* Zr$_{2}$Ta$_{3}$N$_{5}$ (R$\bar{3}$m): MACE-MPA-0 (machine-learned potential) (remark: without LO-TO splitting) highest Γ-point phonon frequency 492 1/cm
* NaMgAs (P4/nmm), -1.5% biaxial strain parallel to (001): DFT-PBEsol lattice constant a 4.316 Å, lattice parameter c 7.191 Å, mass density 3.030 g cm⁻³, average nearest-neighbour interatomic distance 2.776 Å, minimum distance from Na to its nearest neighbors 2.978 Å, d$_{max}$ from Na to its first coordination shell 3.608 Å [experiment: unstrained NaMgAs (P4/nmm): a = 4.422, c = 7.138 Å (diffraction)]
* Fe$_{6}$SnGe$_{2}$Si$_{3}$ (P3m1): DFT-PBEsol heat of formation -0.3 eV atom⁻¹
* Zn$_{3}$SeTe$_{2}$ (Imm2): DFT (LDA) compression modulus 60 GPa
* ScLu$_{2}$AlO$_{6}$ (P$\bar{6}$m2): DFT-PBEsol m$_{h}$* (harmonic average over directions) 1.546 m_e
* YSc2GaN4 (R3m): HSE06+D3(BJ) calculated smallest valence-to-conduction band gap at the same k-point 2.605 eV
* hexagonal diamond Si (P63/mmc): WC energy per atom referenced to the R$\bar{3}$ structure -109.4 meV per atom
* AuSbS$_{2}$ (C2/m), external pressure of 2 GPa: PBE+D3(BJ) (remark: doubtful) average Fermi velocity 7.844 10⁵ m/s
* Tl3AsSe2S (Cm), +0.75% biaxial strain in the (001) plane: DFT-PBEsol m$_{h}$* (harmonic average over directions) 0.287 m_e, elastic strain energy 0.238 meV per atom, average in-plane normal stress (+ tensile, − compressive) 0.201 GPa
* HfSnO$_{4}$ (I4$_{1}$/amd): DFT-PBEsol ε(0) 27
* GaAlSb2 (R3m): PET-OMat-S (machine-learned potential) shear modulus (VRH average) 29.40 GPa, Young's modulus E in the Hill approximation 73.26 GPa, elastic modulus C$_{11}$ 92.33 GPa, elastic modulus C$_{12}$ 28.70 GPa, elastic modulus C$_{13}$ 23.06 GPa, elastic modulus C$_{33}$ 97.99 GPa
* InBSb2 (R3): DFT (LDA) heat of formation 0.4 eV atom⁻¹